Computed values

PBE+D3(BJ) predicts that Au₂Br₃Cs₂I₃ (Fmm2) has a m_h* (harmonic average over directions) of 0.194 m₀.
PBE predicts that Cd₂GeHfO₆ (R3) has a m_h* (harmonic average over directions) of 2.284 m₀.
LDA gives Al₄GaInN₆ (Pm) (remark: doubtful) a m_h* (harmonic average over directions) of 0.702 m₀.
PBE+D3 gives ordered Ga₀.₃₇₅Al₀.₆₂₅Sb (Cm) a m_h* (harmonic average over directions) of 0.106 m₀.
PBE+D4 predicts that K₂S₂Se (Cmc2₁) has a m_h* (harmonic average over directions) of 1.374 m₀.
revPBE gives AlN₃ScY (C2/c) a m_h* (harmonic average over directions) of 0.402 m₀.
r2SCAN+rVV10 predicts that a sheet of CrPS4 (C2/m) (2 layers) has a m_h* (harmonic average over directions) of 0.907 m₀ and a maximum atom-resolved spin moment of 2.971 μ_B.
PBE+D3(BJ) predicts that epsilon-GaSe has a m_h* (harmonic average over directions) of 0.209 m₀. When it is measured, the hole mass is 1.1 m_e (epsilon (AB stacking), in the basal plane, 85 K, ARPES).
PBE+D4 gives a two-dimensional structure of ordered GaTe₀.₅Se₀.₅ (P-3m1) (N = 3 layers) a m_h* (harmonic average over directions) of 1.246 m₀.
mBJ predicts that Sr3ZrTi2O9 (Cmmm) (remark: doubtful) has a m_h* (harmonic average over directions) of 1.652 m₀.
LDA predicts that Al₂InO₆Sc (P-3m1) has a m_h* (harmonic average over directions) of 1.548 m₀.
PBEsol+D3 gives a two-dimensional structure of In₂MgSe₄ (R-3m) (N = 2 layers) a m_h* (harmonic average over directions) of 1.083 m₀.
r2SCAN+D3(BJ)-ATM gives Li3Al2GaS6 (C2) a m_h* (harmonic average over directions) of 0.599 m₀.
PBEsol predicts that ordered Sc₀.₆In₀.₄N (Immm) has a m_h* (harmonic average over directions) of 0.526 m₀.
PBEsol+D3 gives Ge3Sn2SiN8 (Pm) (remark: doubtful) a m_h* (harmonic average over directions) of 1.806 m₀.
PBE+D3(BJ) predicts that BiSSbTe₂ (R3m) has a m_h* (harmonic average over directions) of 0.149 m₀.
r2SCAN+D3(BJ) predicts that a two-dimensional structure of 3R-MoS₂ (N = 3 layers) has a m_h* (harmonic average over directions) of 0.815 m₀.
PBE gives GeO₈Si₂Sn (P1) (remark: doubtful) a m_h* (harmonic average over directions) of 3.606 m₀.
optB88-vdW gives a two-dimensional structure of ε-InSe (N = 3 layers) a m_h* (harmonic average over directions) of 1.539 m₀.
PBE gives CdMgO₄Zn₂ (Amm2) a m_h* (harmonic average over directions) of 0.528 m₀.
PBE+D3(BJ) gives a two-dimensional structure of bulk Janus 3R-MoSSe (1L) a m_h* (harmonic average over directions) of 0.677 m₀.
PBEsol predicts that AlN₃Sc₂ (Immm) has a m_h* (harmonic average over directions) of 0.396 m₀, a Hill shear modulus of 159.7 GPa, a Young's modulus (Voigt–Reuss–Hill average) of 386.3 GPa, a Poisson's ratio (Voigt–Reuss–Hill average) of 0.210, a polycrystalline longitudinal elastic wave velocity v_l of 10.08 km/s and a polycrystalline transverse sound velocity of 6.111 km/s.
PBE predicts that Y9Sc2InN12 (C2/m) has a m_h* (harmonic average over directions) of 0.433 m₀ and a mixing enthalpy with respect to R-3m Y₃ScN₄ and R-3m Y₃InN₄ of 4.894 meV atom⁻¹.
PBE+D3(BJ) gives MoSeTe (P63mc) a m_h* (harmonic average over directions) of 1.070 m₀, a Hill shear modulus of 41.30 GPa, a Young's modulus (Voigt–Reuss–Hill average) of 98.53 GPa, a stiffness matrix element C11 of 159.2 GPa and a stiffness matrix element C12 of 34.68 GPa.
WC gives CsRb3Na2O6 (Pmm2) a m_h* (harmonic average over directions) of 4.995 m₀.
PBEsol gives ZnSiN2 (P3m1) a m_h* (harmonic average over directions) of 0.617 m₀, a Hill shear modulus of 94.46 GPa, a Young's modulus (Voigt–Reuss–Hill average) of 241.9 GPa, a stiffness matrix element C11 of 319.6 GPa and a stiffness matrix element C12 of 125.5 GPa.
RPBE gives SnGeSi22 (P1) a m_h* (harmonic average over directions) of 0.209 m₀ and a mixing enthalpy with respect to Cm GeSi₁₁ and Cm SnSi₁₁ of 0.835 meV atom⁻¹.
LAK gives O₄SiTi (Cmmm) a m_h* (harmonic average over directions) of 1.767 m₀.
LDA gives Mo₃S₄Se₂ (Cm) a m_h* (harmonic average over directions) of 0.747 m₀.
LDA predicts that a two-dimensional structure of BiSbSeTe₂ (Pm) (1L) has a m_h* (harmonic average over directions) of 0.465 m₀.
PBE+D3(BJ) predicts that ordered BeBr₁.₅Cl₀.₅ (Cm) has a m_h* (harmonic average over directions) of 3.316 m₀, a Hill shear modulus of 6.53 GPa, a Young's modulus (Voigt–Reuss–Hill average) of 16.23 GPa, an ω_max(Γ) of the simulation cell of 623.1 cm-1, a mixing enthalpy with respect to Ibam BeCl₂ and Ibam BeBr₂ of 2.294 meV atom⁻¹ and a Poisson's ratio (Voigt–Reuss–Hill average) of 0.242.
r2SCAN predicts that AgAl₂F₈Tl (I4/mmm) has a m_h* (harmonic average over directions) of 1.241 m₀ and an ω_max(Γ) of the simulation cell of 700.6 cm-1.